## Cu2Zn3O5 (copper zinc oxide) in R3m
DFT (PBE) results
crystallographic density Dx: 5.535 g cm⁻³
mean nearest-neighbour (NN) spacing: 1.982 Å
a-axis lattice constant: 3.252 Å
cell length c: 39.62 Å
mean bond length between the Cu site and its 4 nearest neighbours: 1.977 Å

## MnP-type NiSi in Pnma, +1% uniaxial strain along [010], other dimensions held
GFN1-xTB (tight binding) results
remark: doubtful: it relaxed to a cell whose proportions differ from the given one's by over 8%
elastic strain energy: 0.621 meV/atom
uniaxial stress (tension positive): 1.010 GPa

## Ni7Ge2Si2 in P3m1
PET-OMat-S (machine-learned potential) results
GH: 41.21 GPa
Hill Young's modulus EH: 114.6 GPa
elastic constant C11: 281.4 GPa
elastic constant C12: 183.1 GPa
elastic constant C13: 101.6 GPa
elastic constant C33: 257.0 GPa

## CaHCl (calcium hydride chloride) in P6_3/mmc
DFT (PBE) results
lowest zone-centre optic mode frequency (negative when imaginary): 109.5 cm⁻¹

## Ga2Al3N2As3 in Cm
PET-OMat-S (machine-learned potential) results
bulk modulus K: 86 GPa

## ordered Ge0.125Si0.875C in P3m1, ε = +2% along [0001], all other strain components zero
r2SCAN meta-GGA results
mean nearest-neighbour (NN) spacing: 1.901 Å
minimum first-shell coordination distance d_min of Ge: 1.931 Å
longest Ge bond length in the first coordination shell: 2.027 Å

## HfWO5 (hafnium tungsten oxide) in Pmn2_1, 16 GPa
r2SCAN meta-GGA results
remark: doubtful
reciprocal of the direction-averaged inverse hole effective mass: 1.403 m₀

## ordered Hf0.5Zr0.5FeAl in P-62m
PET-OMat-S (machine-learned potential) results
GH: 43.79 GPa
Hill Young's modulus EH: 118.5 GPa
elastic constant C11: 188.7 GPa
elastic constant C12: 103.6 GPa
elastic constant C13: 123.8 GPa
elastic constant C33: 141.7 GPa

## ZnCdCuO3 (zinc cadmium copper oxide) in P4mm
HSE06 hybrid DFT results
remark: doubtful: a missing or small moment may come from starting with too little spin, or none
calculated band-gap energy: 0.00 eV

## In6Se7 in P21/m, +2.4% biaxial strain in the (001) plane
DFT (PBEsol) results
average volume per atom: 25.9 Å³/atom
observed: unstrained In6Se7 (P21): volume = 25.55 Å³/atom (diffraction)

## Tl2Ba2CuO6 in I4/mmm, +4.5% uniaxial strain along [110]
r2SCAN meta-GGA results
density of states within about 0.4 eV of the Fermi energy: 0.109 states/eV per atom

## LuTlPI in R3m, -2.4% isotropic strain within the (0001) plane
PBE+D3(BJ) results
remark: without LO-TO splitting
highest Γ-point phonon frequency: 278 cm⁻¹

## AuBr (aurous bromide) in P4_2/ncm
PBE+D3(BJ) results
lowest zone-centre optic mode frequency (negative when imaginary): 21.71 cm⁻¹

## Ga2PBr, 2D sheet
DFT (PBE) results
remark: doubtful
work function: 5.51 eV

## α-germanium(II) telluride
r2SCAN meta-GGA results
lowest zone-centre optic mode frequency (negative when imaginary): 105.5 cm⁻¹

## La2NiSiO6 in P4/mmm
DFT-LDA results
remark: doubtful
maximum local spin moment: 0.452 Bohr magnetons

## ordered Ba0.5Ca0.5ZrO3 in P4/mmm
DFT (PBE) results
crystallographic density Dx: 5.200 g cm⁻³
mean nearest-neighbour (NN) spacing: 2.244 Å
a-axis lattice constant: 4.176 Å
cell length c: 8.348 Å
mean bond length between the Ba site and its 12 nearest neighbours: 2.996 Å

## YSc2In2N5 in Immm
DFT (PBE) results
calculated band-gap energy: 1.23 eV

## ordered Hf0.5Ti0.5S2 in Cmmm, +4.5% isotropic strain within the (001) plane
PET-OMAD-S (machine-learned potential) results
elastic strain energy: 34.43 meV/atom
mean in-plane stress σ∥ (positive = tensile): 5.618 GPa

## Hf3SnO8 (hafnium tin oxide) in P-43m
DFT-LDA results
remark: doubtful
reciprocal of the direction-averaged inverse hole effective mass: 1.596 m₀

## L21 Ni2MnIn
DFT (PBE) results
density of states within about 0.2 eV of the Fermi energy: 0.690 states/eV per atom
average band velocity magnitude at EF: 4.574 10⁵ m/s
electron spin polarization in an energy window around EF: -34.80 %
maximum local spin moment: 3.582 Bohr magnetons
observed: ordered moment = 3.7 μB (for Mn, 15 K, XMCD)

## SrLaGaO4 (strontium lanthanum gallate) in I4mm, +2% strain applied along the [110] axis
DFT-LDA results
me*: 0.67 m₀

## PbSi2C2Sn in P3m1
rev-vdW-DF2 results
formation energy: 0.05 eV atom⁻¹

## intermetallic VFe in Pm-3m, -1% isotropic strain within the (001) plane
revPBE results
density of states within about 0.2 eV of the Fermi energy: 1.195 states/eV per atom
average band velocity magnitude at EF: 2.990 10⁵ m/s
electron spin polarization in an energy window around EF: 58.41 %
maximum local spin moment: 1.310 Bohr magnetons
elastic strain energy: 2.037 meV/atom
mean in-plane stress σ∥ (positive = tensile): -2.281 GPa
observed: unstrained VFe (Pm-3m): ordered moment = 0.9 μB (for Fe, ordered alloy, sublattice average, slight atomic disorder, neutron diffraction)